Simulation summary

When Al4C2SSe (space group #82) (+1.8% shear strain between [100] and [001]) is calculated with DD-PBE0, the computed direct band gap is 2.376 eV. When ordered Ge0.125Si0.875 (space group #121) (+2% biaxial strain in the (001) plane) is calculated with HSE03, the computed direct band gap is 0.809 eV. When Ba3SrNb2O9 (space group #164) (+1.2% biaxial strain in the (0001) plane) is calculated with M08-SO, the computed direct band gap is 7.392 eV. We ran DFT-LDA on HfSi3C4 (space group Amm2) and found that its computed direct band gap is 1.615 eV. We ran r2SCANh on Al4NP2As (space group #6) (on the lattice of Ga4NP2As) and found that its computed direct band gap is 0.707 eV. We ran hybrid DFT (HSE06) on Ba2AlNbO6 (space group #225) (+1% uniaxial strain along [111]) and found that its computed direct band gap is 4.421 eV. We ran AM05 on CaSn2O5 (space group #15) and found that its computed direct band gap is 1.740 eV. We ran GLLB-SC on ordered CdS0.5Te0.5 (space group #115) (+2.4% uniaxial strain along [100]) and found that its computed direct band gap is 1.214 eV. We ran RS-DDH on Bi2O2S (space group #58) (-0.5% uniaxial strain along [001]) and found that its computed direct band gap is 1.994 eV. We ran r2SCAN+D3(BJ)-ATM on In4Al3Sb6As (space group R3m) (remark: doubtful: the gap is so narrow that the bands may be crossed or inverted) and found that its computed direct band gap is 0.046 eV. When NaAg2ScCl6 (space group #148) is calculated with AM05, the computed direct band gap is 3.010 eV. We ran WC on SnSi5 (space group #119) (+2.4% uniaxial strain along [110]) and found that its computed direct band gap is 0.188 eV. When In3AlSb3As (space group #8) is calculated with DFT (PBEsol) (remark: doubtful: the gap is so narrow that the bands may be crossed or inverted), the computed direct band gap is 0.041 eV. Measurements on Mg0.25Zn0.75O (alloy, P63mc) find a band gap of 3.83 eV (film, optical absorption). We ran MS2 on ordered Mg0.25Zn0.75O (space group #121) and found that its computed direct band gap is 1.372 eV. When ordered Sr0.5Ca0.5S (space group #166) (+2% biaxial strain in the (10-10) plane) is calculated with hybrid DFT (HSE06), the computed direct band gap is 4.110 eV. We ran evGW0@r2SCAN on LiSn2Br5 (space group #1) and found that its computed direct band gap is 3.206 eV.